AgBaAsO₄ (Cmcm) | r²SCAN | volume 16.8 A^3/atom
CuLiNaPS₄ (I-4), -0.8% (001) biaxial strain | CHGNet 0.3.0 (machine-learned potential) | volume 20.3 A^3/atom
Ga₂Ba₃O₆ (I4/mmm) | PBEsol | volume 15.2 A^3/atom
GaHg₂CuSe₃S (P1) | r²SCAN | volume 24.5 A^3/atom
Co₂CaSiGe (I4mm) | HISS | volume 15.1 A^3/atom
SiF3 (Fm-3m) | PET-MAD-S 1.6 (machine-learned potential) | volume 14.0 A^3/atom
rock-salt AlP (Fm-3m) | r²SCAN-L | volume 16.0 A^3/atom
BiGaZn₂O₆ (R3) | PBEsol | volume 11.1 A^3/atom
rhombohedral MoB₂, P = 10 GPa | PBEsol | volume 8.7 A^3/atom [expt.: MoB2 (P6/mmm) at ambient pressure: volume = 8.27 Å³/atom (diffraction)]
Cd4S2SeTe (I-42m) | r²SCAN | volume 28.5 A^3/atom
Ga₁₁Al (Cm) | r²SCAN+SOC | volume 21.8 A^3/atom
Cu2HfP2 (P-3m1), at 8 GPa | optB88-vdW | volume 14.7 A^3/atom
zinc-blende HgTe, P = 2 GPa | LDA | volume 32.3 A^3/atom [expt.: HgTe (F-43m) at ambient pressure: volume = 33.70 Å³/atom (diffraction)]
Al₂ZnCu₄Zr (P4/mmm) | SG4 | volume 13.9 A^3/atom
Heusler Co₂MnSi | MACE-MPA-0 (machine-learned potential) | volume 11.0 A^3/atom [expt.: volume = 11.09 Å³/atom (diffraction)]
Pt₄Cu (I4/m), -0.8% (001) biaxial strain | MEAM (force field) | volume 14.5 A^3/atom